At the HISS+SOC level, Zn$_2$GeSiAs$_4$ (I-42m) shows a calculated lowest direct bandgap of 0.758 eV. According to HSE06, SrCaPt$_3$Zn (R3m) (P = 5 GPa) has a softest optical mode frequency at q = 0 (negative if unstable) of 83.94 cm-1. According to HISS, MgHg$_4$Se$_2$Te$_3$ (R3m) has a calculated energy band gap of 0.2 eV. At the MACE-MPA-0 (machine-learned potential) level, ScIrNiIn (F-43m) shows a softest optical mode frequency at q = 0 (negative if unstable) of 114.1 cm-1. At the sX-LDA level, AuC$_4$N$_3$ (Ima2) shows a calculated energy band gap of 4.3 eV. According to HSE06+D3, mercury(I) iodide (I4/mmm) has a calculated lowest direct bandgap of 2.761 eV. According to MACE-MPA-0 (machine-learned potential), TaCoRh2 (P4/mmm) has a volume per atom of 14 Å³/atom. According to PBEsol, Al$_4$NP$_2$As (Pmm2) (+1% [001] uniaxial strain) has a volume per atom of 18 Å³/atom. Experimentally, unstrained CdSe (P63mc) has a volume of 28.05 Å³/atom (diffraction). At the PET-OMAD-S (machine-learned potential) level, zinc-blende cadmium selenide ((110) in-plane biaxial strain of +1.2%) shows a volume per atom of 28 Å³/atom. At the PET-MAD-S 1.6 (machine-learned potential) level, BaZn3In (I4mm) (remark: without LO-TO splitting) shows an ω$_{max}$(Γ) of 155 cm-1. At the PBEsol level, rhombohedral AuSr2N (#166) shows a bulk modulus of 49 GPa. According to r²SCAN+rVV10, 2H-vanadium diselenide (P6$_3$/mmc) has a net magnetic moment μ of 0.3 μ_B/atom.